Computed values

[PET-MAD-S 1.6+D3(BJ) (machine-learned potential)] MgCu2GeSeTe3 (Cm), on the lattice of MgCu2SiSeTe3 (remark: without LO-TO splitting): highest Γ-point phonon frequency = 295 1/cm
[hybrid DFT (HSE06)] Zr2TiAu (P4/mmm, tetragonal) (remark: without LO-TO splitting): highest Γ-point phonon frequency = 243 1/cm
[rev-vdW-DF2] r-BN (R3m, rhombohedral) (remark: without LO-TO splitting): highest Γ-point phonon frequency = 1345 1/cm; vs measured: highest zone-centre phonon = 1366 cm⁻¹ (rhombohedral, ABC stacking, powder, Raman spectroscopy)
[DFT (r2SCAN)] Y4Te3S4 (C2/m, monoclinic) (remark: without LO-TO splitting): highest Γ-point phonon frequency = 320 1/cm
[DFT-PBEsol] K2RuO2F (P-3m1, trigonal) (remark: without LO-TO splitting): highest Γ-point phonon frequency = 447 1/cm
[DFT (r2SCAN)] Cu2HgSnS4 (I-42m), +1% uniaxial strain along [110] (remark: without LO-TO splitting): highest Γ-point phonon frequency = 342 1/cm
[DFT (r2SCAN)] AgMgVSO3 (P1) (remark: without LO-TO splitting): highest Γ-point phonon frequency = 870 1/cm
[MACE-MPA-0 (machine-learned potential)] Ag2CdGeSeSTe2 (Cm) (remark: without LO-TO splitting): highest Γ-point phonon frequency = 281 1/cm
[DFT-PBEsol] CsCdInBr2Cl4 (C2, monoclinic), cell parameters taken from CsZnInBr2Cl4 (remark: without LO-TO splitting): highest Γ-point phonon frequency = 265 1/cm
[HISS] NaAgMgSiTe4 (I-4, tetragonal) (remark: without LO-TO splitting): highest Γ-point phonon frequency = 375 1/cm
[DFT-PBEsol] Zn6S4SeTe (P3m1, trigonal) (remark: without LO-TO splitting): highest Γ-point phonon frequency = 334 1/cm
[DFT (r2SCAN)] In3Al2Sb2As3 (R3m) (remark: without LO-TO splitting): highest Γ-point phonon frequency = 358 1/cm